Computed values

Crystal; Symmetry; System; Theory; Remark; Result; experiment
trigonal In2CrO6; P-31m; ε_[0001] = +3%, uniaxial; PBEsol; -; "energy relative to the unstrained structure 5.711 meV atom⁻¹; σ (uniaxial, tension positive) 5.701 GPa"; -
rock salt CaS; Fm-3m; under 0.5 GPa; GW (G0W0@LDA); -; calculated minimum direct energy gap 5.061 eV; CaS (NaCl type, Fm-3m) at ambient pressure: smallest direct gap = 5.34 eV (single crystal, 2 K, direct gap at X point)
Hf3TiS8; -; sheet, +2% biaxial strain in its plane; PBEsol; without LO-TO splitting; maximum zone-center phonon frequency (no LO-TO splitting) 337 cm^-1; -
rhombohedral ordered GaAl0.5In0.5O3; R3; -; PET-OMat-S (machine-learned potential); -; mean atomic volume 10.4 Å3/atom; -
orthorhombic HfGeSi2O8; Immm; -; SevenNet-0 (machine-learned potential); -; formation enthalpy -2.50 eV/atom; -
trigonal TiSi3C4; P3m1; -; PET-OMAD-S (machine-learned potential); -; "Voigt–Reuss–Hill shear modulus 110.2 GPa; isotropic Young's modulus in the Voigt–Reuss–Hill (VRH) scheme 278.1 GPa; elastic tensor component C11 393.0 GPa; elastic tensor component C12 103.5 GPa; elastic tensor component C13 89.00 GPa; elastic tensor component C33 406.1 GPa"; -
trigonal ordered Ga0.125Al0.875N; P3m1; (0001) biaxial strain, ε∥ = -2.25%, ε⊥ = 0; HSE06@PBE; -; calculated minimum direct energy gap 4.937 eV; -
MnNi2SnS6; Cm; +1.5% biaxial strain in the (001) plane; rev-vdW-DF2; -; "DOS near EF (about ±0.2 eV) 0.544 states/eV per atom; energy relative to the unstrained structure 3.886 meV atom⁻¹; average in-plane stress (σxx + σyy)/2 (tensile > 0) 2.507 GPa"; -
hexagonal ordered Ga0.25Sc0.75N; P-6m2; -; PBE; -; mean atomic volume 13.1 Å3/atom; -
tetragonal Pb2RuTaO6; P4/mmm; -; MACE-MPA-0 (machine-learned potential); -; formation enthalpy -1.76 eV/atom; -
rock salt AgF; Fm-3m; ε_[001] = -1.2%, uniaxial; PET-MAD-S 1.6 (machine-learned potential); without LO-TO splitting; maximum zone-center phonon frequency (no LO-TO splitting) 220 cm^-1; unstrained AgF (Fm-3m): zone-centre TO phonon = 176 cm⁻¹ (low temperature)
hexagonal RbLi2CuS2; P-6m2; -; PET-OMAD-S (machine-learned potential); -; formation enthalpy -0.34 eV/atom; -
SnZnSe2; R-3m; -; PBE; -; mean atomic volume 23.7 Å3/atom; -
TiGe; F-43m; -; SevenNet-l3i5 (machine-learned potential); doubtful: the cell is unstable against strain in DFT; "elastic tensor component C11 38.61 GPa; elastic tensor component C12 35.59 GPa; elastic tensor component C44 -1.07 GPa"; -
wurtzite ZnO; -; -; PBE; -; ΘD (elastic) 394.0 K; Debye temperature = 419 K (298 K, from elastic constants, sound velocities)
HfZrSi2O8; Pmmm; -; HSEsol; -; calculated minimum direct energy gap 3.398 eV; -
cubic CoNi3Cu8; Pm-3m; under biaxial strain of -3.6% in the (110) plane; SevenNet-l3i5 (machine-learned potential); -; mean atomic volume 13.3 Å3/atom; -
C36 NbCo2; P6_3/mmc; under 5 GPa; r2SCAN; -; mean atomic volume 12.1 Å3/atom; NbCo2 (Fd-3m) at ambient pressure: volume = 12.95 Å³/atom (diffraction)
trigonal ordered GaTe0.5Se0.5; P-3m1; ε_[0001] = -1.2%, uniaxial; PBE+D3(BJ); -; "energy relative to the unstrained structure 0.578 meV atom⁻¹; σ (uniaxial, tension positive) -0.465 GPa"; -
trigonal PdPtSbBi; P3m1; -; PET-MAD-S 1.6 (machine-learned potential); -; formation enthalpy -0.36 eV/atom; -
orthorhombic Nb3C2; Pnma; -; PBE; -; formation enthalpy -0.36 eV/atom; -
tetragonal Ba2HfPbO6; I4/m; -; PBEsol; without LO-TO splitting; maximum zone-center phonon frequency (no LO-TO splitting) 728 cm^-1; -
rock-salt YBi; Fm-3m; -; r2SCAN; without LO-TO splitting; maximum zone-center phonon frequency (no LO-TO splitting) 139 cm^-1; -
In3As2Sb; Imm2; -1% uniaxial strain along [100]; MACE-MPA-0 (machine-learned potential); -; "energy relative to the unstrained structure 0.509 meV atom⁻¹; σ (uniaxial, tension positive) -0.518 GPa"; -